First-principles data

ScBiO3 (scandium bismuth oxide) (space group P6_3/mmc, hexagonal) | r2SCAN | calculated smallest direct gap 2.024 eV
Ti-Ni-Al compound TiNi2Al3 (space group P-3m1, trigonal) | r2SCAN | density of states within about 0.2 eV of the Fermi level 0.775 states/eV per atom
Ba4PbTi5O15 (barium lead titanium oxide) (space group P4/mmm, tetragonal) | rSCAN (remark: doubtful: it includes the strain energy of another functional's geometry) | formation energy -3.2 eV/atom
LuNi2 Laves phase, +1.6% axial strain along [001] at fixed cross-section | r2SCAN | density of states within about 0.2 eV of the Fermi level 0.633 states/eV per atom
Cs4CrPtF12 (cesium chromium platinum fluoride) (space group R-3m, rhombohedral) | PW91 | magnetic moment 0.1 μB/atom
YScIn2N4 (yttrium scandium indium nitride) (space group R-3m, rhombohedral) | PBEsol | elastic Debye temperature 531.6 K
ordered TaSe1.5S0.5, sheet | r2SCAN (remark: doubtful) | work function 5.7 eV
Ga2AlP3 (gallium aluminum phosphide) (space group P3m1, trigonal) | GW (G0W0@LDA) | calculated smallest direct gap 2.689 eV
chromium(III) phosphide (space group Fm-3m, cubic) | PBEsol | formation energy -0.2 eV/atom [expt.: CrP (Pnma): formation enthalpy = -124 kJ/mol (give or take 0.044, at 298 K, by chemical transport)]
anatase-type zirconium(IV) oxide | PBEsol | volume 14 Å³/atom [expt.: ZrO2 (P21/c): volume = 11.70 Å³/atom (diffraction)]
YPd2Si2 (yttrium palladium silicide) (space group I4/mmm, tetragonal) | PBE | bulk modulus 132 GPa
NbSeI2, sheet, in-plane strain: -2.4%, biaxial | PBE | electron affinity 4.7 eV